triclinic La3YAg4Te8 in No. 1
functional: MACE-MPA-0+D3(BJ) (machine-learned potential)
average volume per atom: 30.6 Å3/atom

rhombohedral ordered In0.4Al0.6As0.8Sb0.2 in No. 160
functional: TASK
calculated E_g (direct): 1.488 eV

KPO3 in R3m
functional: GW (G₀W₀@PBE)
calculated bandgap: 6.36 eV

triclinic ZnInGaTe2S2 in No. 1
functional: r2SCAN+D3(BJ)
average volume per atom: 26.7 Å3/atom

trigonal ordered Sr0.5Ca0.5LiP in No. 164
functional: PET-OMAD-S (machine-learned potential)
formation energy from the elements: -1.03 eV per atom

rhombohedral LaGaO3 in No. 167, [1-100] axis strained uniaxially by +3.6%
functional: PET-OMat-S (machine-learned potential)
average volume per atom: 12.4 Å3/atom
measured: unstrained LaGaO3 (R-3c): volume 11.91 Å³/atom (diffraction)

orthorhombic Ag2SbS3 in No. 44
functional: MACE-MPA-0 (machine-learned potential)
average volume per atom: 24.7 Å3/atom

cubic Cu6BSn2 in No. 225
functional: PET-OMat-S (machine-learned potential)
average volume per atom: 14.0 Å3/atom

hexagonal AuAg3 in No. 194
functional: DFT (r2SCAN)
density ρ: 12.43 g/cm^3
avg. NN distance r_NN: 2.900 Å
unit-cell parameter a: 5.808 Å
cell length c: 4.762 Å
average distance from the Au site to its 12 nearest neighbors: 2.909 Å

tetragonal ScZnGa5 in No. 123
functional: r2SCAN+SOC
calculated bandgap: 0.00 eV

orthorhombic ordered Ga0.75Al0.25P0.25As0.75 in No. 25, (001) in-plane biaxial strain of +3%
functional: DFT (PBEsol)
minimum optical phonon frequency ω_min at the Γ point (imaginary modes negative): 68.70 cm-1

cinnabar-type HgSe in P3221, +3% biaxial strain in the (11-20) plane
functional: DFT (LDA)
average volume per atom: 25.0 Å3/atom
measured: unstrained HgSe (F-43m): volume 28.15 Å³/atom (diffraction)

rhombohedral CdGa4P4Se in No. 160, uniaxial ε_[0001] = +1%, ε_⊥ = 0
functional: DFT (PBEsol)
remark: doubtful
static dielectric constant: 13.0

rhombohedral CaCd2Zn2Te5 in No. 160, uniaxial ε_[0001] = +1.5%, ε_⊥ = 0
functional: OFR2
calculated bandgap: 0.84 eV

In2SbSe in P4/mmm, on the lattice of In2SbTe
functional: TM
mean density of states in a window of roughly ±0.2 eV centred on E_F: 0.360 states/eV per atom
mean Fermi speed: 8.982 10⁵ m/s

MnP-type NiSi, (001) in-plane biaxial strain of +1.5%
functional: hybrid DFT (HSE06)
mean density of states in a window of roughly ±0.2 eV centred on E_F: 0.189 states/eV per atom
E_strain: 5.559 meV/atom
⟨σ_∥⟩ (tension positive): 4.896 GPa